First-principles data

| Formula | Symmetry | System | Method | Remark | Result | expt. |
|---|---|---|---|---|---|---|
| Sr2SnO4 | P42/ncm | V substituting for Sn, 1 in 4 | HSE06 | doubtful | computed widest gap near the Fermi level 3.050 eV | undoped Sr2SnO4 (Cmce): optical gap 4.6 eV (roughly, at an unstated temperature, by optical absorption) |
| MgSnYb | P31m, #157 | neutral Sn-site vacancy (V_{Sn}) (next to 3 Mg and 6 Yb), 27-atom cell, from the pure elements | r2SCAN | - | defect formation energy 3.15 eV | - |
| Cu3SbSe4 | I-42m | Na substituting for Sb, 1 in 4 | r²SCAN+D3(BJ)-ATM | - | substitution energy -0.27 eV | - |
| CsF2Tl | C2/m, #12 | (0 1 0)-oriented surface, 8.3 Å film | r²SCAN+D4 | doubtful: it includes the strain energy of another functional's geometry | surface energy 0.20 J/m² | - |
| Ge2MnZr | P4/nmm, #129 | - | r²SCAN+rVV10 | - | density of states within about 0.2 eV of the Fermi level 0.397 states/eV per atom; spin polarisation near the Fermi level -4.03 %; largest spin moment on one atom 2.770 μB | - |
| Sr2ZnO2I2 | - | S substituting for O in a sheet, 1 in 8 | HSEsol | - | ionization potential 6.00 eV | - |
| Br4CsCu2Li | I222, #23 | - | LDA | - | hole mass (harmonic mean over directions) 1.801 m_e | - |
| AgIn2PSe2 | I-4m2, #119 | (1 0 0)-oriented surface, 8.4 Å film | r2SCAN | - | mean distance to the nearest neighbour 2.549 Å; distance between the film's outermost nuclei 7.104 Å; shortest distance between two atoms 2.470 Å | - |
| KNa2Sb | - | thin (110)-oriented layer, about 8 Å thick, with In for the outermost Na | HSE06 | - | computed band gap 0.00 eV | - |
| TlGaSe2 | I4/mcm | - | BLYP | - | volume 30.7 Å³ per atom | volume 26.01 Å³/atom (diffraction) |
| Mg3OSe5Zn3 | R32, #155 | - | MACE-MPA-0+D3(BJ) (machine-learned potential) | - | volume 21.1 Å³ per atom | - |
| CuIr2La2 | Immm, #71 | (1 0 0)-oriented surface, 4.3 Å film | HSE06 | - | computed band gap 0.00 eV | - |
| CoRh | I41/amd, #141 | (1 0 0)-oriented surface, 3.6 Å film | PBEsol | - | mean distance to the nearest neighbour 2.420 Å; distance between the film's outermost nuclei 2.001 Å; shortest distance between two atoms 2.382 Å | - |
| Cd5HgSeTe5 | P3m1, #156 | Zn incorporated on the Hg sublattice (Zn_{Hg}), 1 in 4 | HSE06 | - | substitution energy -0.64 eV | - |
| aphthitalite (K3NaO8S2) | - | neutral H interstitial defect (H_{i}), 28-atom cell, from the pure elements | PET-OMat-S+D3(BJ) (machine-learned potential) | - | defect formation energy 2.24 eV | - |
| BNi6Si2 | P31m, #157 | neutral Si-site vacancy (V_{Si}), 27-atom cell | PBEsol | - | density of states within about 0.4 eV of the Fermi level 0.686 states/eV per atom | - |
| CaGe2S8Sr3 | C2, #5 | - | HSE06 | - | energy of mixing from Ca2GeS4 and Sr2GeS4 in the Fddd structure 2.635 meV/atom | - |
| HfTi4N | P-1 | - | HISS | - | density of states within about 0.4 eV of the Fermi level 0.457 states/eV per atom | - |
| Al5PRu6 | Immm, #71 | (0 0 1)-oriented surface, 6.3 Å film | r2SCAN | - | work function 4.74 eV | - |
| Co7Ge6Zr4 | Im-3m, #229 | neutral Ge on the Co site (Ge_{Co}) (6-fold site), 34-atom cell | LDA | - | density of states within about 0.4 eV of the Fermi level 0.730 states/eV per atom | - |
| H4PdRb2 | P42/mnm, #136 | (1 0 0)-oriented surface, 14.5 Å film | BEEF-vdW | - | electron affinity 1.90 eV | - |
| Ge6Nb2Ti | C222, #21 | - | PBEsol | - | volume 15.7 Å³ per atom | - |
| Mn2S4Ti | Cm, #8 | (0 1 0)-oriented surface, 8.0 Å film | GAM | doubtful | work function 4.96 eV | - |
| MgO6Si2Zn | C2/c, #15 | (0 0 1)-oriented surface, 9.9 Å film | r2SCAN | - | electron affinity 3.74 eV | - |
| S5SeSn4Te2 | Pm, #6 | Br incorporated on the S sublattice (Br_{S}) (site 5 of 5), 1 in 10 | r²SCAN+D3(BJ) | - | density of states within about 0.4 eV of the Fermi level 0.238 states/eV per atom | - |
| LaPb | I41/amd, #141 | - | r2SCAN | - | density of states within about 0.2 eV of the Fermi level 0.644 states/eV per atom; mean Fermi velocity 5.037 10⁵ m/s | - |
| Ge6Mo5W5 | P1, #1 | neutral Ge-site vacancy (V_{Ge}) (next to 5 Mo and 5 W), 32-atom cell | SOGGA | - | density of states within about 0.4 eV of the Fermi level 0.601 states/eV per atom | - |
| TaSn4S7Se3 | P3m1 | neutral Se vacancy (site 2 of 3), 45-atom cell | HSE06+D3(BJ) | - | density of states within about 0.4 eV of the Fermi level 0.142 states/eV per atom | - |
| GeLa2Ni2Si | P4mm, #99 | - | HSE12 | - | density of states within about 0.4 eV of the Fermi level 0.460 states/eV per atom | - |
| Co2MnSn | Fm-3m, #225 | Cd incorporated on the Sn sublattice (Cd_{Sn}), 12.5% Cd | r2SCAN | - | density of states within about 0.4 eV of the Fermi level 0.594 states/eV per atom; spin polarisation near the Fermi level -3.45 %; net spin moment of the cell 41.12 μB; largest spin moment on one atom 3.284 μB | - |
| BaLaO5Ti2 | P4/mmm, #123 | - | PBEsol+DMFT | - | largest lasting moment of a d shell in the paramagnet 0.192 μB; largest instantaneous moment of a d shell 1.335 μB | - |
| NbScSi | P4/nmm, #129 | (1 0 0)-oriented surface, 7.7 Å film | r²SCAN+rVV10 | - | work function 3.79 eV | - |